crystal & symmetry & system & method & remark & result & experiment \\
\hline
La$_2$Al$_3$Si & #25 & - & r2SCAN & - & formation energy -0.64 eV/atom & - \\
CaPdAl$_2$ & #63 & (010)-oriented surface & RPBE & - & adsorption energy of whole N2 in RPBE -0.17 eV & - \\
1000-nm-thick Cd-containing Ga$_{18}$In$_{18}$N$_{36}$ with a background doping of 2 × 10¹⁷ cm⁻³ & - & - & VASP (PBE) & - & level above the valence edge 0.2221 eV; log10 of the SRH lifetime -4.95 s; solar efficiency 22.5 % & - \\
iron distannide & #140 & - & r2SCAN & - & volume 19.2 Å³/atom & volume 18.92 Å³/atom (295 K, diffraction) \\
Gd4Ru3Pd & Im-3m & - & r2SCAN & - & density 10.59 g/cm³; energy above competing phases 34 meV/atom; cohesive energy 5.27 eV/atom; states at Fermi level 0.49 per eV per atom & - \\
Si:As (35 nm, 5×10²⁰ cm⁻³) on Si:In (1×10¹⁸ cm⁻³) annealed for 0.02 s at 1200 °C & - & - & VASP (r2SCAN) with the Fermi model & - & drive-in 5.63 nm; sheet resistance 192 Ω/sq; slope at the junction 0.860 nm/decade; active dopant at the surface 16.6 10¹⁹ cm⁻³ & - \\
Ti$_3$As$_4$Se$_2$S$_4$ & #164 & - & r2SCAN & - & volume 22.4 Å³/atom & - \\
Cs$_2$CuNbTe$_4$ & #5 & - & r2SCAN+rVV10 & - & density 4.99 g/cm³; energy above competing phases 2 meV/atom; cohesive energy 3.63 eV/atom & - \\
Ba2PtAg & Amm2 & (001) surface & RPBE & - & adsorption energy of O by RPBE -0.74 eV & - \\
Y$_2$Ru$_2$Al & #15 & - & r2SCAN & - & density 6.67 g/cm³; energy above competing phases 6 meV/atom; cohesive energy 5.38 eV/atom; states at Fermi level 0.66 per eV per atom & - \\
Ba$_2$LaPt$_2$ & #164 & - & LDA & - & volume 34.2 Å³/atom & - \\
Mg2SnSe4 & Pnma & - & r2SCAN+rVV10 & - & theoretical band gap 1.86 eV & - \\
silicon (111) functionalized with a 2:1 mixed monolayer of hydrogen and SiH$_3$ & - & - & HSE06 & - & electron affinity 3.90 eV & - \\
AcGaSi & #198 & - & r2SCAN & - & formation energy -0.58 eV/atom & - \\
Y$_5$Ni$_2$In & #140 & hydrogen interstitial & r2SCAN & - & binding energy of one added H atom 1.17 eV; volume that one added H atom takes up -0.1 Å³; change of the cell's net moment with one H atom added -0.50 μB & - \\
RbLaNb$_2$O$_7$ & #74 & - & r2SCAN & - & formation energy -3.10 eV/atom & - \\
double perovskite tricalcium tellurate & - & - & r2SCAN+U, scaled to measurement & - & energy of Mn²⁺'s emission from r2SCAN+U 2.12 eV & - \\
ThRuB$_2$ & #62 & - & PBE & - & volume 13.5 Å³/atom & - \\
α-ErAlB$_4$ & - & - & BEEF-vdW & 4f moments left out & magnetic moment 0.00 μB/atom & - \\
neptunium monobismuthide & #225 & - & r2SCAN & - & volume 34.2 Å³/atom & - \\
tin(IV) dichloride difluoride & #139 & (001)-oriented surface & rev-vdW-DF2 & - & ionization potential 8.17 eV & - \\
Pa$_2$N$_2$Te & #164 & (0001)-oriented surface & r2SCAN+rVV10 & - & surface energy 1.23 J/m2 & - \\
strontium pyrotantalate & #74 & - & r2SCAN & - & density 7.10 g/cm³; cohesive energy 6.89 eV/atom & - \\
cadmium diarsenate & #227 & - & r2SCAN & - & formation energy -1.31 eV/atom & - \\
4H polytype of SiC containing 10^16.7 Al atoms/cm³ and 10^20 Sn atoms/cm³ as dopants after growth at 2175 °C in a 10^−1 bar hydrogen ambient with anion share 0.5 & - & - & VASP (PBEsol) & hydrogen from H2 or its compound with the anion, whichever gives it the lower chemical potential & log10 of the holes per cm³ 16.48; acceptor level 0.160 eV; supersaturation 1.37 eV & - \\
cubic perovskite rubidium magnesium trifluoride & #221 & - & r2SCAN & - & magnetic moment 0.00 μB/atom & - \\
CaCu$_2$O$_4$ & #141 & - & r2SCAN & - & volume 12.4 Å³/atom & - \\
TiN/HfO$_2$ (2.75 nm)/SiO$_2$ (0.4 nm) stack with 2 Y in the cap plane, 3 vacancies in the oxygen plane and 4 vacancies in the contact plane & - & - & PBEsol & - & work of separation 7.67 J/m² & - \\
Pr$_2$Ir$_6$B$_4$H & #38 & no spin & r2SCAN & - & formation energy -0.59 eV/atom & - \\
NiH & Fm-3m & compare: elements & LDA & - & volume in LDA 6.00 Å³ per atom; formation energy in LDA -0.219 eV per atom & formation enthalpy -4.4 kJ/mol, or -0.0228 eV/atom \\
Ni$_5$Sb$_2$ & #12 & - & r2SCAN & - & density 9.58 g/cm³; energy above competing phases 21 meV/atom; cohesive energy 4.18 eV/atom; states at Fermi level 0.73 per eV per atom & - \\
NpCu$_6$Si$_2$ & #123 & - & r2SCAN & - & volume 14.0 Å³/atom & - \\